Simulation summary

With PBEsol+D3(BJ), we obtain for NaSb (space group P6₃/mmc, no. 194) (initially wurtzite) a N(E) within ~0.2 eV of EF of 0.752 states/eV per atom.
With PET-MAD-S 1.6 (machine-learned potential), we obtain for V₂Nb₃TaC₆ (space group C2/m, no. 12) an atomic volume of 10.6 Å3/atom.
With PBEsol, we obtain for CuNi₂Mo (space group Fm3̄m, no. 225) an E_f of 0.09 eV per atom.
With PBEsol, we obtain for γ′-GaNi₃ a total magnetic moment per atom of 0.18 μB per atom. Experimentally, GaNi3 (Pm-3m) has a saturation moment per atom of 0.122 μB (doped with 1 at.% Fe; printed per Fe atom, magnetization).
With PBE, we obtain for NbAlO₄ (space group P2₁/c, no. 14) (remark: doubtful: it includes the strain energy of another functional's geometry) an E_f of -2.55 eV per atom.
Calculations on Al₄CuPt (space group Cmmm, no. 65) (external pressure of 3 GPa) with PBEsol yield an atomic volume of 16.3 Å3/atom.
With HSE06+D3(BJ), we obtain for HgMgAg₂As₂S₆ (space group P1, no. 1) (under uniaxial strain of -0.75% in the [100] direction) a calculated Eg (direct) of 2.554 eV.
With PBEsol, we obtain for Ge₅Si₃ (space group P3m1, no. 156) (under uniaxial strain of -0.8% in the [11̄00] direction) a calculated Eg (direct) of 0.273 eV.
Calculations on AgLi₂ (space group P6/mmm, no. 191) (at the lattice parameters of Li₂Pt) with PBEsol yield an ab-plane ρ × λ of 9.111 10⁻¹⁶ Ω m² and a c-axis resistivity scaling figure of merit (ρ0λ) of 9.114 10⁻¹⁶ Ω m².
Calculations on GaAlIn₂N₄ (space group Cm, no. 8) (+0.5% equibiaxial strain in (100)) with PBEsol yield a mh* (harmonic average over directions) of 0.275 mₑ, an E_strain of 0.598 meV/atom and an avg. in-plane stress (+ = tension) of 1.585 GPa.
With PBE, we obtain for Ba2Ti2N3F3 (space group Cm) (+1.6% biaxial strain in the (010) plane) a lattice parameter a of 5.895 angstrom, a length of lattice vector b of 5.778 angstrom, a unit-cell parameter c of 9.108 angstrom, a mass per unit volume of 5.024 g/cm^3, an average distance from each atom to its closest neighbor of 2.114 angstrom and a min. F–1NN distance of 2.079 angstrom.
Calculations on Al₂GaScN₄ (space group Pm, no. 6) (+2.25% uniaxial deformation along [010], cell otherwise fixed) with PET-MAD-S 1.6 (machine-learned potential) yield an E_strain of 5.739 meV/atom and a uniaxial normal stress (compression negative) of 6.914 GPa.
With PBE+D3(BJ), we obtain for SbB5N6 (space group Amm2) a N(E) within ~0.4 eV of EF of 0.201 states/eV per atom.
With r²SCAN0, we obtain for Pb5Se3Te2 (space group C2/m) a calculated VBM–CBM gap of 1.66 eV.
Calculations on AlIn₃Sc₂N₆ (space group Amm2, no. 38) with MS2 (remark: doubtful: it includes the strain energy of another functional's geometry) yield an E_f of -0.69 eV per atom.
With LDA, we obtain for 3R-NbS₂ a N(E) within ~0.2 eV of EF of 0.838 states/eV per atom and a mean Fermi velocity ⟨vF⟩ of 2.646 10⁵ m/s.
With PBE+D3(BJ), we obtain for SnZrSe₄ (space group P3̄m1, no. 164) (remark: doubtful: the gap is so narrow that the bands may be crossed or inverted) a calculated VBM–CBM gap of 0.12 eV.
With PET-OMat-S (machine-learned potential), we obtain for Bi₂Pt₂YGd (space group R3m, no. 160) an E_f of -1.00 eV per atom.
Calculations on BaZrO2Cl2 (space group P4mm) with PBEsol (remark: doubtful) yield a mh* (harmonic average over directions) of 1.484 mₑ.
With r²SCAN+SOC, we obtain for Pb₂Cu₂Th (space group P4/nmm, no. 129) (at the lattice parameters of ThCu₂Sn₂) a N(E) within ~0.2 eV of EF of 0.218 states/eV per atom.
Calculations on MoS₃ (space group Pm3̄m, no. 221) with PBEsol yield a mass per unit volume of 3.211 g/cm^3, an average distance from each atom to its closest neighbor of 2.316 angstrom, a lattice parameter a of 4.632 angstrom and an average nearest-neighbor distance at the 2-coordinate S site of 2.316 angstrom.
Calculations on AlBNP (space group P6̄m2, no. 187) with rev-vdW-DF2 yield an atomic volume of 15.6 Å3/atom.
With PET-OMat-S (machine-learned potential), we obtain for SiGe (space group Cm, no. 8) (remark: without LO-TO splitting) a top zone-centre optical mode of 467 1/cm. In the lab, Si0.5Ge0.5 (diamond-type random alloy, Fd-3m) shows a highest zone-centre phonon of 490 cm⁻¹ (film, 300 K, Raman scattering).
With PBE, we obtain for PdAu2In3 (space group R3m) (at 4 GPa) an atomic volume of 21.9 Å3/atom.
With PBE, we obtain for VTaO₅ (space group P2/m, no. 10) (+3% equibiaxial strain in (001)) (remark: doubtful) an electron effective mass m* of 1.33 mₑ.
With WC, we obtain for Na₂HCl (space group P4/mbm, no. 127) an electron effective mass m* of 0.45 mₑ.
Calculations on HgTe (space group F-43m) with B3PW91 yield a calculated VBM–CBM gap of 0.00 eV. In experiments on HgTe (F-43m), the band gap is 0 eV (a semimetal, at an unstated temperature).
Calculations on CoNd₂SiGe (space group C2/m, no. 12) with PBE yield a lattice parameter a of 11.11 angstrom, a length of lattice vector b of 4.192 angstrom, a unit-cell parameter c of 10.51 angstrom and an interaxial angle β in the conventional cell of 119.8 degrees.
With LDA, we obtain for Li₂TeO₃ (space group Cc, no. 9) (-1% equibiaxial strain in (100)) a lattice parameter a of 5.417 angstrom, a length of lattice vector b of 9.159 angstrom, a unit-cell parameter c of 6.046 angstrom, a mass per unit volume of 4.522 g/cm^3, an average distance from each atom to its closest neighbor of 1.906 angstrom and a min. O–1NN distance of 1.883 angstrom.
With PBE, we obtain for ScIn2GaN4 (space group P3m1) (at 5 GPa) a volume change of -3.409 %.
With PBEsol, we obtain for InYN₂ (space group C2/m, no. 12) (under uniaxial strain of -2% in the [100] direction) a lattice parameter a of 17.10 angstrom, a length of lattice vector b of 3.388 angstrom, a unit-cell parameter c of 5.825 angstrom, a mass per unit volume of 7.200 g/cm^3, an average distance from each atom to its closest neighbor of 2.342 angstrom and a min. Y–1NN distance of 2.341 angstrom.
With PBE+D3, we obtain for rhombohedral Sb (space group R3̄m, no. 166) (+2.4% (0001) biaxial strain, out-of-plane dimension fixed) an E_strain of 13.08 meV/atom and an avg. in-plane stress (+ = tension) of 2.655 GPa.